Simulation summary

| Formula | Symmetry | Case | Method | Remark | Result | measured |
|---|---|---|---|---|---|---|
| CdI$_3$ | C2 | - | HSE | - | computed lowest direct bandgap 2.911 eV; reciprocal of the direction-averaged inverse hole effective mass 1.245 m0 | - |
| V2MoO8 | Cmm2 | - | GW (G₀W₀@PBE) | - | computed lowest direct bandgap 2.546 eV; median ħω of optical transitions 6.003 eV | - |
| C$_4$H$_4$O$_2$ | P2$_1$ | (001)-plane biaxial strain: +3%, cell clamped out of plane | DD-RSH-CAM | - | computed lowest direct bandgap 7.776 eV | - |
| RhSBr | P3m1 | - | DD-RSH-CAM | - | computed lowest direct bandgap 2.501 eV | - |
| AlBN2 | R3m | - | QSGW | - | computed lowest direct bandgap 6.398 eV | - |
| Ba$_2$LaTaO$_6$ | C2/m | -0.5% [100] uniaxial strain | HSE | - | computed lowest direct bandgap 5.190 eV | - |
| NaAs3O4I2 | Amm2 | at 4 GPa | r²SCAN | - | computed lowest direct bandgap 1.459 eV | - |
| Y6ScInN8 | P2/m | +1.6% uniaxial strain along [100], other dimensions held | SCAN | - | computed lowest direct bandgap 0.899 eV | - |
| C$_4$H$_4$As$_8$ | P2$_1$/c | - | r2SCAN+D3(BJ) | doubtful | computed lowest direct bandgap 0.727 eV | - |
| H$_2$MgF$_4$ | C2/m | - | rev-vdW-DF2 | - | computed lowest direct bandgap 6.501 eV | - |
| Na$_3$AsS$_4$ | I-43m | - | r²SCAN | - | computed lowest direct bandgap 1.956 eV | - |
| Rb2CsNbO4 | I-42m | - | TASK | - | computed lowest direct bandgap 6.439 eV | - |
| TiO3 | Cmcm | - | B1WC | - | computed lowest direct bandgap 3.864 eV | - |
| gamma-PbGe$_4$O$_9$ | - | - | HSE12s | - | computed lowest direct bandgap 5.507 eV; isotropic shear modulus μ (Hill approximation) 53.95 GPa; Hill-averaged Young's modulus 140.6 GPa; Poisson's ratio (Voigt–Reuss–Hill average) 0.302; speed of sound (longitudinal, polycrystalline) 5.621 km/s; transverse elastic wave velocity in the polycrystal 2.991 km/s | - |
| C$_{24}$H$_{18}$N$_6$ | P-1 | -1.2% (010) biaxial strain | HSE06+D3 | - | computed lowest direct bandgap 0.654 eV | - |
| CdHfN$_2$ | P3m1 | at the lattice parameters of ZnHfN$_2$ | vdW-DF-C09 | - | computed lowest direct bandgap 1.881 eV | - |
| LiBSe2 | I-42d | - | DD-r2SCANH | - | computed lowest direct bandgap 3.296 eV; median ħω of optical transitions 7.333 eV | - |
| K$_2$UO$_4$ | I4/mmm | - | optB86b-vdW | - | computed lowest direct bandgap 2.077 eV | - |
| C$_2$H$_4$N$_2$Te$_2$ | P2$_1$/c | - | MN12-SX | - | computed lowest direct bandgap 1.908 eV | - |
| TiGeO$_4$ | I-4 | - | HSE | - | computed lowest direct bandgap 6.357 eV | - |
| face-centered cubic Kr | - | - | mTASK | - | computed lowest direct bandgap 12.87 eV | band gap 11.6 eV (exciton series limit in absorption and reflection) |
| moschelite (HgI) | - | P = 0.5 GPa | r2SCAN+D4 | - | computed lowest direct bandgap 2.117 eV | - |
| ordered Hg$_{0.25}$Mg$_{0.75}$S$_{0.875}$Se$_{0.125}$ | P3m1 | - | HSE | - | computed lowest direct bandgap 2.156 eV; reciprocal of the direction-averaged inverse hole effective mass 0.553 m0 | - |
| Sr3GeO | Pnma | -2.4% uniaxial strain along [010] | HSE | doubtful: the k-mesh, or the interpolation on it, may be too coarse | computed lowest direct bandgap 0.822 eV | - |